Calculated properties

AlB₄N₃P₂ in R3m, #160
functional: PBEsol
remark: doubtful: the gap is so narrow that the bands may be crossed or inverted
theoretical band gap Eg: 0.1 eV

Ga₄NP₂As in P3m1, #156, P3m1-type order, 40% pairs of dissimilar atoms
functional: rMS-RPBEl
theoretical band gap Eg: 0.0 eV

rock-salt yttrium monoselenide in Fm3̄m, #225
functional: M06-SX
theoretical band gap Eg: 0.0 eV
measured: band gap 0 eV (a metal, no gap)

aluminum monoselenide in P6₃mc, #186
functional: LDA
theoretical band gap Eg: 1.0 eV

U2Ta in P6/mmm
functional: HSE06
theoretical band gap Eg: 0.0 eV

C₆H₅N₃OS in P2₁, #4, external pressure of 6 GPa
functional: HSE06+D3(BJ)
theoretical band gap Eg: 3.0 eV

cesium lead iodide in Cmcm, #63
functional: HSE06
theoretical band gap Eg: 3.1 eV

LiH₃N₃C₃Se₃Cl in R3m, #160, external pressure of 2 GPa
functional: B3LYP
theoretical band gap Eg: 2.1 eV

PtPbH₆ in R3̄m, #166
functional: HSE06
theoretical band gap Eg: 3.8 eV

Ti₃Si₅C₈ in P3m1, #156, ε_biax = +2% in the (112̄0) plane, all other strains zero
functional: HSE06
theoretical band gap Eg: 1.4 eV

InLuGe₂O₇ in C2/m, #12
functional: revPBE0
theoretical band gap Eg: 5.5 eV

C₁₂H₄N₂S₂ in P1̄, #2
functional: r²SCAN+D3(BJ)
theoretical band gap Eg: 0.5 eV

Hf₃IrPdIn₃ in P6̄, #174
functional: LDA
theoretical band gap Eg: 0.0 eV

InScN2 in P-3m1, P-3m1 order with 25% unlike pairs
functional: PBEsol
theoretical band gap Eg: 0.7 eV

rock-salt HfN in Fm-3m, -1.2% uniaxial strain along [111]
functional: r²SCAN
theoretical band gap Eg: 0.0 eV
measured: unstrained HfN (Fm-3m): band gap 0 eV (a metal, no gap)

Sc4CdCu2Zn in R-3m
functional: HSEsol+SOC
theoretical band gap Eg: 0.0 eV